{"compound": "RbK2LaBr6", "space_group": "R3", "system": "Y substituting for La, 1 in 4", "method": "r²SCAN", "ΔE_sub [eV]": 0.33}
{"compound": "Ni2Sn", "space_group": "P63/mmc", "method": "LDA", "remark": "doubtful: it includes the strain energy of another functional's geometry", "E_f [eV per atom]": -0.07}
{"compound": "TiVC2", "system": "(11-20) film, about 7 Å thick (on the ordered crystal's own axes), with Cr for the outermost V", "method": "PBEsol", "mean distance to the closest neighbouring atom [Å]": 1.918, "separation of the outermost nuclei along the surface normal [Å]": 6.098, "substituent–host nearest-neighbor distance in the film [Å]": 1.964}
{"compound": "CuZn2Al", "space_group": "Pmmn", "system": "(100) slab, 8.6-Å-thick slab", "method": "PBEsol", "remark": "doubtful", "DOS within ~0.2 eV of E_F [states/eV per atom]": 0.291}
{"compound": "Mg6CoNiO8", "space_group": "P4/mmm", "system": "neutral vacancy on the O sublattice (next to 6 Mg), 32-atom cell, chemical potentials of the pure elements", "method": "r²SCAN", "formation energy [eV]": 7.34}
{"compound": "NbPd2", "space_group": "Immm", "method": "HSE06", "calculated VBM–CBM gap [eV]": 0.00}
{"compound": "Pb2SSe", "space_group": "P4/nmm", "system": "(101) slab, 12.3-Å-thick slab", "method": "HSE06", "calculated VBM–CBM gap [eV]": 1.27, "observed": "bulk PbS0.5Se0.5 (alloy, Fm-3m): band gap = 0.33 eV (300 K)"}
{"compound": "GeSi2", "space_group": "I4_1/amd", "system": "(110) slab, d_slab = 6.9 Å, hydrogen termination", "method": "PBEsol", "electron affinity (EA) [eV]": 3.54}
{"compound": "inverse Heusler Fe2CoSi", "space_group": "F-43m", "method": "HSE03", "largest single-site spin moment (m_max) [μ_B]": 3.001}
{"compound": "Pb2RuBiO6", "space_group": "P2_1/c", "method": "LDA", "remark": "not the ground state", "calculated VBM–CBM gap [eV]": 0.00}
{"compound": "RbTe", "space_group": "Pbam", "system": "Ba on the Rb site, 1-in-16 replacement", "method": "SCAN+rVV10", "remark": "doubtful: it includes the strain energy of another functional's geometry", "ΔE_sub [eV]": -0.74}
{"compound": "PuOI", "space_group": "P4/nmm", "system": "sheet, 1-layer-thick film", "method": "rev-vdW-DF2", "E_f [eV per atom]": -2.63}